Calculated properties

AM05 predicts that Ti4MnPd3 [P4/mmm] has a cell volume per atom of 14.5 Å3/atom.
In experiments on unstrained SnNb2O6 (C2/c), the volume is 12.87 Å³/atom (diffraction). PET-MAD-S 1.6 (machine-learned potential) predicts that tin niobate [C2/c, #15] (+4.5% biaxial strain in the (001) plane) has a cell volume per atom of 13.8 Å3/atom.
As measured, C40H42 (P-1) has a volume of 9.24 Å³/atom (100 K, diffraction). PET-OMAD-S+D3(BJ) (machine-learned potential) gives C40H42 [P-1, #2] (remark: doubtful: it relaxed to a cell whose proportions differ from the given one's by over 8%) a cell volume per atom of 8.4 Å3/atom.
HSE06 predicts that TiNiPtCu [Pmmm, #47] (at 6 GPa) has a cell volume per atom of 12.8 Å3/atom.
PBEsol gives ordered Ta0.5Nb0.5Co2 [P6_3mc, #186] a cell volume per atom of 12.2 Å3/atom.
In the lab, Ga2S3 (Cc) at ambient pressure shows a volume of 21.34 Å³/atom (294 K, diffraction). r2SCAN+D3(BJ) predicts that gallium(III) sulfide [R-3m, #166] (at 3 GPa) has a cell volume per atom of 17.7 Å3/atom.
PBEsol predicts that TiTaO4 [Pnc2] has a cell volume per atom of 11.0 Å3/atom.
HSE06+D3 gives La2SnBr2 [R-3m] (-1% biaxial strain in the (0001) plane) a cell volume per atom of 35.9 Å3/atom.
r2SCAN gives TaTiPtAl3 [P-6m2, #187] a cell volume per atom of 15.5 Å3/atom.
r2SCAN gives ordered Ba0.5Sr0.5Al2O2Se2 [C222, #21] a cell volume per atom of 22.8 Å3/atom.
r2SCAN predicts that MgZnTe2 [Pm] has a cell volume per atom of 31.1 Å3/atom.
r2SCAN gives Sr2PdCd [P4/mmm, #123] a cell volume per atom of 28.9 Å3/atom.
SevenNet-0 (machine-learned potential) predicts that Mg4PdCu3 [P4/mmm] has a cell volume per atom of 15.7 Å3/atom.
SevenNet-0 (machine-learned potential) gives BaCo6As2 [P4/mmm, #123] (+0.8% biaxial strain in the (001) plane) a cell volume per atom of 15.6 Å3/atom.
LDA predicts that Ga2Al4As3Bi3 [P3m1] has a cell volume per atom of 26.5 Å3/atom.
rVV10 predicts that ordered Hf0.25Zr0.75O2 [P422, #89] has a cell volume per atom of 11.5 Å3/atom.
Experiment gives Bi2Se3 (Pnma) a volume of 28.11 Å³/atom (diffraction). MACE-MPA-0 (machine-learned potential) gives orthorhombic Bi2Se3 [Pnma] a cell volume per atom of 30.1 Å3/atom.
HSE06 gives Zn4SeSTe2 [Fmm2] a cell volume per atom of 25.1 Å3/atom.
r2SCAN+rVV10 predicts that 4H-tin disulfide has a cell volume per atom of 23.1 Å3/atom.
OFR2 gives Sr3NbFe2Se9 [P-3m1] a cell volume per atom of 23.8 Å3/atom.
PBEsol gives Ru4Co2PdNi [Amm2, #38] a cell volume per atom of 12.4 Å3/atom.
PBEsol predicts that Cr8Co [I4/mmm] (+2.4% uniaxial strain along [100]) has a cell volume per atom of 11.2 Å3/atom.
Measurements on PbS (Fm-3m) find a volume of 26.15 Å³/atom (diffraction). HSE06 predicts that CsCl-type lead(II) sulfide has a cell volume per atom of 23.8 Å3/atom.
r2SCAN-L predicts that MgPd5Al4 [P4/mmm, #123] has a cell volume per atom of 14.7 Å3/atom.